| compound | symmetry | functional | result | measured |
|---|---|---|---|---|
| tetragonal CuGaGeS4 | I-4 | DD-r2SCANH with spin-orbit coupling | bandgap difference (lowest direct − fundamental, DD-r2SCANH) 0.00 eV | - |
| tetragonal Ta2ZnGa2Al3 | P-4m2 | r2SCAN | net magnetization 0.0 μB per atom | - |
| rhombohedral Li3Ga2 | R-3m | r2SCAN | net magnetization 0.0 μB per atom | - |
| rhombohedral K3As | R3m | HSE06 | atomic volume 44 Å3/atom | K3As (P63/mmc): volume = 36.99 Å³/atom (diffraction) |
| monoclinic Na2Cr3As3 | Pm | r2SCAN | theoretical density 4.33 g/cm3; energy above the convex hull of competing phases 38 meV atom⁻¹; E_coh 3.03 eV per atom; Fermi-level density of states 0.18 per eV per atom | - |
| rhombohedral Al4Si2C5 | R-3m | PBE | atomic volume 11 Å3/atom | - |
| cubic Ir3In8 | Pm-3m | PBE | theoretical density 9.61 g/cm3; energy above the convex hull of competing phases 47 meV atom⁻¹; E_coh 3.79 eV per atom; Fermi-level density of states 0.48 per eV per atom | - |
| hexagonal CaBeSi | P63/mmc | r2SCAN | net magnetization 0.0 μB per atom | - |
| rhombohedral K3Li2Be6F17 | R3 | r2SCAN+rVV10 | ΔHf -3.4 eV per atom | - |
| tetragonal ThOSe | P4/nmm | HSE06 | Eg^HSE06 1.61 eV | band gap = 1.65 eV (single crystal, single-crystal optical absorption) |
| orthorhombic NiGa3 | Cmcm | r2SCAN | calculated band gap Eg 0.0 eV | - |
| tetragonal OsNCl3 | P42nm | HSE06 | calculated band gap Eg 1.8 eV | - |